Calculated properties

Formula; Space group; Case; experiment; Functional; Remark; Result
Cr2TaO6; Pbcn; -; -; r²SCAN+U+rVV10; -; volume 10 Å³ per atom
BrCu; I4/m; -; BrCu (F-43m): band gap = 3.08 eV (direct); HSE06 hybrid DFT; -; calculated band gap 3.2 eV
CuO5PRh; C2/c; -; -; a study of an altermagnet's splitting in HSE06 (with r²SCAN's k-mesh correction); from a coarse k-mesh; mean altermagnetic splitting in HSE06 0.036 eV
Pd2AlSi; P21; -; -; r2SCAN meta-GGA; -; bulk modulus 172 GPa
BiPd4Sb12; P1; -; -; r2SCAN meta-GGA; -; "density 8.01 g/cm³; energy above competing phases 83 meV/atom; cohesive energy 3.06 eV/atom; states at Fermi level 0.39 per eV per atom"
ordered K1.5Na0.5PtAs2; Pc; -; -; HSE06 hybrid DFT; -; calculated band gap 1.1 eV
B3Ir3Tm; P6_3/m; -; -; DFT (PBE); -; formation energy -0.5 eV per atom
MnNi2Sb2Ti; I-42d; -; -; DFT (PBE); -; volume 18 Å³ per atom
Zr2Pt3Ga2; P63/mmc; -; -; DFT (PBE); -; volume 18 Å³ per atom
Al2TeS2; I41md; -; -; r²SCAN+rVV10; -; net magnetic moment 0.0 μB per atom
ScFe2Si2; I4/mmm; -; ScFe2Si2 (Pbcm): volume = 13.44 Å³/atom (diffraction); r2SCAN meta-GGA; -; volume 14 Å³ per atom
C2N2Se3; Pnma; -; -; r²SCAN+D4; -; formation energy 0.5 eV per atom
F3Mg2NNi; P4/mmm; -; -; r²SCAN+rVV10; -; volume 10 Å³ per atom
I6PtSn; R3; gap: HSE06, wavelength: 589, thickness: 500; -; r²SCAN+rVV10 with independent particles and HSE06's gap, at long wavelengths; -; "long-wave refractive index by independent particles 3.03; long-wave birefringence by independent particles 0.068"
BiKNa2; Fm-3m; -; -; r²SCAN+rVV10; -; formation energy -0.5 eV per atom
monoclinic Li2MnO3; -; -; density = 3.9 g/cm³ (monoclinic); PBE+U; -; density 3.77 g/cm³
Ni2Ta; I4/mmm; -; volume = 13.11 Å³/atom (diffraction); r2SCAN meta-GGA; -; volume 13 Å³ per atom
AlSbTe; R3; -; -; r²SCANh; -; calculated band gap 2.3 eV
CaMn4O8; P-1; -; -; r²SCAN+U; -; net magnetic moment 0.0 μB per atom
Cl2Ti; Fd-3m; -; -; r²SCAN+U+rVV10; -; "largest atomic moment 1.54 μB; magnetisation 0.00 T; lead of parallel spins over the best other order -34 meV per magnetic atom"
LiMgF3; R-3; -; -; r2SCAN meta-GGA; -; formation energy -3.5 eV per atom
CrF8Ru; P-1; -; -; r²SCAN+U; -; "density 4.06 g/cm³; energy above competing phases 124 meV/atom"
I5NaSn2; I4/mcm; -; -; r²SCAN+rVV10; -; formation energy -0.7 eV per atom
TiV; Fd-3m; -; -; DFT (PBE); -; formation energy 0.1 eV per atom